Formula & Space group & Case & Functional & Result & experiment \\
\hline
ThZnPN & R$\bar{3}$m & - & r²SCAN & net magnetization 0.00 μ_B/atom & - \\
delafossite CuGaO$_2$ & R$\bar{3}$m & (01$\bar{1}$2) surface & r²SCAN & surface formation energy 0.86 J/m2 & - \\
Pb$_3$Mg$_4$TiO$_{12}$ & R3 & - & HSE06 & theoretical E$_{gap}$ 2.73 eV & - \\
TlZrTe$_2$ & R3m & spin polarization neglected & r2SCAN+rVV10 & volume 30.2 Å^3/atom & - \\
Pt$_2$PbSn & P$\bar{6}$m2 & (10$\bar{1}$0) surface & learned potential, on a structure that it relaxed and DFT didn't & ΔE$_{ads}$ of C* (MLFF energy, MLFF-optimised geometry) 4.01 eV; CH$_3$ adsorption energy from relaxation with a machine-learned potential 0.54 eV; ΔE$_{ads}$(C) − ΔE$_{ads}$(CH$_3$) (MLIP energies, MLIP-relaxed geometry) 3.48 eV & - \\
CuZn (B$_2$) with Zn richness of 0.7 & - & - & PBE & work-function variation 188 meV; mean surface stress τ 0.802 N/m & - \\
CuFeS$_2$ & I$\bar{4}$2d & - & HSE06 & theoretical smallest direct gap 1.70 eV & CuFeS2 (I-42d): smallest direct gap = 0.76 eV (film, spectroscopic ellipsometry) \\
MgPdPt & Pnma & (210) surface & PET-MAD, on a structure that it relaxed and DFT didn't & ΔE$_{ads}$ of C* (MLFF energy, MLFF-optimised geometry) 2.12 eV & - \\
BaThPt$_2$ & Pmmn & (001) surface & r2SCAN+rVV10 & vacuum work function 2.24 eV & - \\
Sb–Mg pair in Al$_6$Ga$_{30}$N$_{36}$ & - & - & VASP (HSE06 on PBE+U geometries) & E$_t$ − E$_v$ 2.101 eV; T$_{peak}$ (DLTS) 1770 K; PL emission energy 1.17 eV; radiative electron-capture coefficient C$_n$ 0.223 10⁻¹³ cm³/s & - \\
LaNiSi & P4/nmm & - & r2SCAN+rVV10 & D$_{calc}$ 6.30 g/cm³; energy relative to the most stable decomposition products -8 meV per atom; cohesive energy 5.38 eV atom⁻¹; DOS(E$_F$) 0.68 per eV per atom & - \\
Si: the Si(001) surface with 3 N and 2 O added, structure 5f9b7d & - & - & our DFT code (PBEsol) & E − E$_{start}$ 0.41 eV & - \\